DFT results

formula, space group, system, measured, method, remark, result
B19 PtMo, -, -, "a = 4.475, b = 2.729, c = 4.914 Å (on the paper's own axes)", rev-vdW-DF2, -, lattice constant a 4.483 Å; lattice constant b 2.738 Å; lattice constant c 4.945 Å
RbTiO(AsO4), Pna21, -, -, r²SCAN+rVV10, -, calculated least direct gap 3.59 eV
MnCu6La4S10, "P-1, No. 2", -, volume = 19.36 Å³/atom (diffraction), DFT-HSE06, -, volume 19.5 Å³/atom
B20 FeGe, -, -, volume = 12.89 Å³/atom (diffraction), PBE+D3, -, volume 12.3 Å³/atom
C16 NiZr2, -, -, "a = 6.487, c = 5.266 Å (diffraction)", r²SCAN0, -, lattice constant a 6.381 Å; lattice constant c 5.477 Å
orthorhombic Cr7C3, -, -, volume = 9.63 Å³/atom (diffraction), r²SCAN0, -, volume 11.4 Å³/atom
CuTlSe2, "I-42d, No. 122", -, "formation enthalpy = -97.91 kJ/mol (298 K, EMF with Cu4RbCl3I2 solid electrolyte)", "HSE06, corrected for spin-orbit coupling", -, formation energy -0.32 eV/atom
Mn3Sm2Sb4S12, "C2/m, No. 12", -, -, DFT-PBE, 4f moments left out, spin moment of Mn 4.09 μB
rock-salt KBr, "Fm-3m, No. 225", -, "zone-centre TO phonon = 113 cm⁻¹ (rock-salt, single crystal, from assignment of second-order Raman spectra)", optB86b-vdW, -, TO phonon at Γ 120 cm⁻¹
delafossite InCuO2, "R-3m, No. 166", -, -, r²SCAN0, -, calculated band gap 2.77 eV
Mo2Bi2O9, "P2_1/c, No. 14", -, -, r²SCAN+D4, without LO-TO splitting, highest zone-center phonon 923 cm-1
marcasite-type OsSb2, -, -, "a = 5.938, b = 6.696, c = 3.204 Å (298 K, diffraction, on the paper's own axes)", DFT-r2SCAN, -, lattice constant a 5.965 Å; lattice constant b 6.722 Å
ZnCs2Ge3Se8, "P2_12_12_1, No. 19", structure relaxed with r2SCAN+rVV10, band gap = 2.31 eV (orthorhombic), r²SCAN0, -, calculated least direct gap 3.19 eV
antifluorite Li2Te, -, -, formation enthalpy = -85 kcal/mol (298 K), BLYP, -, formation energy -1.18 eV/atom
CeN, Fm-3m, -, -, OFR2, -, magnetic moment 0.27 μB/atom
Bi12SiO20, I23, -, "a = 10.104 Å (sillenite, single crystal)", optB86b-vdW, -, lattice constant a 10.122 Å
tetragonal Be12Ti, -, -, -, rev-vdW-DF2, -, volume 8.5 Å³/atom
Mg2Si, "Fm-3m, No. 225", -, "band gap = 0.77 eV (antifluorite, 0 K)", DFT-r2SCAN, -, calculated band gap 0.44 eV
V5Ge3, "I4/mcm, No. 140", -, -, vdW-DF3-opt2, -, spin moment of V 0.00 μB
EuCd2P2, P-3m1, -, "a = 4.325, c = 7.177 Å (trigonal CaAl2Si2-type, 298 K, XRD)", DFT-PBEsol, -, lattice constant c 6.904 Å
chalcopyrite CdSnAs2, I-42d, on the HSE06 structure, "band gap = 0.26 eV (chalcopyrite, 298 K)", QSGW with the vertex, -, calculated least direct gap 0.26 eV
orthorhombic Sb2Se3, -, -, band gap = 1.2 eV (300 K), B3LYP, -, calculated band gap 1.91 eV
Ru4CeP12, "Im-3, No. 204", -, -, revTPSS, -, formation energy -0.68 eV/atom
W5B21, "P6_3/m, No. 176", -, -, "HSE06, corrected for spin-orbit coupling", -, formation energy -0.22 eV/atom